Calculated properties

SnGeO4 (P2_1/c) (biaxially strained by +3% in the (001) plane, cell otherwise fixed) was studied in PBE, where its ⟨σ∥⟩ (tension positive) equals 9.661 GPa. VSiCSn (P3m1) was studied in PBEsol, where its N(E) within ~0.2 eV of EF equals 0.577 states/eV per atom, its average Fermi velocity equals 2.366 10⁵ m/s, its spin polarisation in the vicinity of the Fermi level equals 35.49 % and its largest atomic spin magnetic moment equals 2.171 μ_B. As measured, BiI3 (R-3) has a volume of 42.23 Å³/atom (diffraction). rhombohedral bismuth(III) iodide was studied in PBE+D3(BJ), where its average volume per atom equals 42.2 Å3/atom. Measurements on WSi2 (I4/mmm) find a highest zone-centre phonon of 450 cm⁻¹ (film, Raman scattering). Within PET-OMat-S (machine-learned potential), hexagonal tungsten silicide (P6_222) (biaxially strained by -3.6% in the (0001) plane, cell otherwise fixed) (remark: without LO-TO splitting) is found to have a highest optical phonon frequency at Γ of 456 1/cm. Measurements on SiC (3C, F-43m) find a smallest direct gap of 6.0 eV (298 K). SiC (P-6m2) was studied in PBEsol0, where its calculated minimum vertical band gap equals 4.572 eV. Within MACE-MPA-0 (machine-learned potential), Sn2Si3Ge5 (I-4m2) ((100) in-plane biaxial strain of -1.5%) is found to have an average volume per atom of 23.9 Å3/atom. HfNb2N3 (P-3m1) was studied in PBE, where its average volume per atom equals 11.1 Å3/atom. Within PBE, BaSrZr2S6 (P-6m2) is found to have a formation energy per atom of -1.73 eV atom⁻¹. Within PBEsol, InNaO (P4/mmm) (+1.2% biaxial strain in the (001) plane) is found to have an εzz (z normal to the (001) plane) of -0.235 %. Within LDA, cubic diamond (carbon) (biaxially strained by +3% in the (001) plane, cell otherwise fixed) is found to have a lowest ω_opt(Γ) (< 0 if imaginary) of 1247 1/cm. VMoSeTe3 (P3m1) was studied in r2SCAN (remark: doubtful: it includes the strain energy of another functional's geometry), where its formation energy per atom equals -0.45 eV atom⁻¹. Within optB88-vdW, HfZr2TaTe8 (P2/m) is found to have a formation energy per atom of -0.73 eV atom⁻¹. SnWO5 (Pmn21) (+2.4% uniaxial strain along [001]) was studied in PBE, where its conduction-band effective mass equals 0.68 m_e. Experiment gives TiO2 (P42/mnm) a longitudinal speed of sound of 9.26 km/s (Voigt-Reuss-Hill average of measured elastic constants). Experiment gives TiO2 (phase not stated) a Poisson's ratio of 0.28 (polycrystal, 298 K). Experiment gives TiO2 (rutile, P42/mnm) a shear modulus of 115 GPa and a transverse speed of sound of 5.15 km/s (polycrystal). Experiment gives TiO2 (tetragonal) a Young's modulus of 283 GPa. Within PBEsol, TiO2-II (Pbcn) is found to have a Voigt–Reuss–Hill shear modulus of 88.26 GPa, a VRH Young's modulus of 233.9 GPa, an isotropic Poisson ratio (VRH) of 0.325, a polycrystalline P-wave velocity of 8.845 km s⁻¹ and a transverse wave speed cT in a polycrystalline solid of 4.505 km s⁻¹. In the lab, ZnSnP2 (chalcopyrite, I-42d) shows a band gap of 1.45 eV (300 K, direct, undoped). chalcopyrite ZnSnP2 (I-42d) (+1.5% uniaxial strain along [001]) was studied in PBEsol, where its calculated minimum vertical band gap equals 0.740 eV. Within PBEsol, PdNi3Ge2Si2 (Pm) (+3% uniaxial strain along [001]) is found to have a maximum distance from Si to its first-shell neighbors of 2.811 Å and an average lateral strain of -1.055 %. As measured, CrN (Fm-3m) has a volume of 8.92 Å³/atom (diffraction). Within PBE, B1 chromium(III) nitride (remark: not the ground state; doubtful) is found to have an average volume per atom of 9.0 Å3/atom. Within r²SCAN+SOC, barium zirconium trisulfide (BaZrS3) (P6_3/mmc) (remark: doubtful: it includes the strain energy of another functional's geometry) is found to have a formation energy per atom of -2.09 eV atom⁻¹. Within r2SCAN, Rh3PtNi2Al6 (P4mm) (-1.5% biaxial strain in the (001) plane) is found to have an average volume per atom of 12.9 Å3/atom. As measured, ZrSiTe (P4/nmm) has a = 3.69, c = 9.496 Å (tetragonal, single crystal) and a density of 6.309 g/cm³ (tetragonal, X-ray density from lattice parameters). zirconium silicon telluride (ZrSiTe) (P4/nmm) was studied in PBE+D3(BJ), where its unit-cell edge length a equals 3.690 Å, its c-axis lattice parameter equals 9.134 Å, its crystallographic density Dx equals 6.593 g/cm³ and its mean nearest-neighbour distance equals 2.768 Å. Within MACE-MPA-0 (machine-learned potential), In2PSb (R3m) (P = 8 GPa) is found to have an average volume per atom of 27.5 Å3/atom. WMoO4 (Cmmm) (-1.5% uniaxial strain along [010]) was studied in RPBE (remark: doubtful: it includes the strain energy of another functional's geometry), where its energy relative to the unstrained structure equals 9.264 meV/atom. Pt3SeS5 (P3m1) ((0001) in-plane biaxial strain of +3%) was studied in rev-vdW-DF2 (remark: doubtful), where its N(E) within ~0.2 eV of EF equals 0.120 states/eV per atom. In experiments on AgAlO2 (P63/mmc), the volume is 11.09 Å³/atom (diffraction). Within SevenNet-l3i5 (machine-learned potential), silver aluminium oxide (AgAlO2) (R-3m) is found to have an average volume per atom of 10.8 Å3/atom.